First-principles data

- Zr4CrN5 (space group I4/m): DFT-LDA net magnetic moment 0.27 μB/atom
- trigonal Ni₅Te₈ (space group P3̄m1): GGA-PBE volume 21.8 Å³/atom
- cubic titanium(III) nitride (TiN) (space group Fm3̄m), in the unit cell of HfN: GGA-PBEsol mean distance to the nearest neighbour 2.248 Å, mean distance from the Ti site to its 6 nearest neighbours 2.248 Å
- PbSi7C4Ge4 (space group P3m1), at 5 GPa: LAK density of states within about 0.4 eV of the Fermi level 0.248 states/eV per atom
- monoclinic Sn₂SiGe₃N₈ (space group Cm): PET-OMAD-S (machine-learned potential) formation energy -0.18 eV/atom
- TlCrTe2 (space group P4/mmm): DFT-LDA net magnetic moment 1.04 μB/atom
- tetragonal Ba₃ZrTi₂O₉ (space group P4mm), -2.4% equibiaxial strain in (001): GGA-PBEsol volume 13.2 Å³/atom
- HfZrO4 (space group Pban): r²SCAN energy relative to the P4/nbm structure -14.64 meV/atom
- trigonal Al₃P₂As (space group P3m1), +2.25% [11̄00]/[112̄0] shear strain: DFT-LDA energy relative to the unstrained cell 1.627 meV/atom, shear stress 1.115 GPa
- orthorhombic HfVTi₂O₈ (space group Cmmm), uniaxial strain ∥ [100]: -1.6%: GGA-PBEsol lattice constant a 6.433 Å, lattice constant b 6.549 Å, lattice constant c 6.012 Å, density 5.942 g/cm³, mean distance to the nearest neighbour 1.937 Å, shortest distance from O to its first shell of neighbours 1.891 Å
- T′-praseodymium cuprate (space group I4/mmm): r²SCAN net magnetic moment 0.54 μB/atom
- rhombohedral Cs₄CrPtF₁₂ (space group R3̄m): r²SCAN (remark: doubtful: it includes the strain energy of another functional's geometry) formation energy -2.71 eV/atom
- L12 ZrAl3 (space group Pm-3m): MACE-MPA-0 (machine-learned potential) volume 17.1 Å³/atom; vs measured: ZrAl3 (I4/mmm): volume = 17.28 Å³/atom (diffraction)
- trigonal Cd₂Zn₆S₇Se (space group P3m1): PBEsol+D3 (remark: doubtful: it includes the strain energy of another functional's geometry) formation energy -0.83 eV/atom
- orthorhombic Na₄Au₂SbAs (space group Amm2), +0.75% equibiaxial strain in (100): GGA-PBE lattice constant a 5.912 Å, lattice constant b 9.228 Å, lattice constant c 7.369 Å, density 5.638 g/cm³, mean distance to the nearest neighbour 2.843 Å, shortest distance from Au to its first shell of neighbours 2.530 Å
- orthorhombic EuPtAlGe₂ (space group Imm2): GGA-PBEsol volume 19.4 Å³/atom